How well do first-principles methods describe Na2CdSn (P63/mmc)?

Volume
- calculated, r²SCAN: 27.2 Å³/atom
- calculated, rev-vdW-DF2: 27.46 Å³/atom
- calculated, optB86b-vdW: 27.15 Å³/atom
- calculated, MACE-MPA-0 (machine-learned potential): 27.57 Å³/atom
- calculated, PET-OMat-S (machine-learned potential): 28.59 Å³/atom
- calculated, r²SCAN+rVV10: 26.69 Å³/atom
- calculated, PBEsol: 26.58 Å³/atom
- calculated, PBE: 28.28 Å³/atom
- calculated, BLYP: 29.75 Å³/atom
- lab: 27.25 Å³/atom (diffraction)

Lattice constant a
- calculated, PBEsol: 4.947 Å
- calculated, PBE: 5.069 Å
- lab: 4.99 Å (X-ray diffraction)

Lattice constant c
- calculated, PBE: 10.13 Å
- calculated, PBEsol: 10.01 Å
- lab: 10.111 Å (diffraction)